| compound | symmetry | system | theory | remark | volume [Å³ per atom] | experimental value |
|---|---|---|---|---|---|---|
| A15 Mo3Sn | Pm-3n, No. 223 | - | PET-MAD-S 1.6 (machine-learned potential) | - | 16.5 | - |
| ordered Hf2In0.5Ga0.5C | P-3m1, No. 164 | 3:3 superlattice | r²SCAN | - | 16.8 | - |
| ordered Ta0.5Nb0.5 | R-3m, No. 166 | - | SevenNet-l3i5 (machine-learned potential) | - | 18.8 | - |
| Mn-Fe-Pt-Ni compound MnFePt2Ni4 | P-4m2, No. 115 | 2:2 superlattice | PBEsol | - | 11.9 | - |
| indium monoselenide | Pnnm, No. 58 | - | SevenNet-l3i5 (machine-learned potential) | - | 29.0 | - |
| niobium sulfide Nb3S | Pm-3n, No. 223 | - | r²SCAN+SOC | - | 16.1 | - |
| manganese telluride | Fm-3m, No. 225 | - | PBEsol | not the ground state | 21.8 | MnTe (P63/mmc): volume = 26.62 Å³/atom (diffraction) |
| ordered ScTe0.5Se0.5 | R3m, No. 160 | - | PET-OMAD-S (machine-learned potential) | - | 21.9 | - |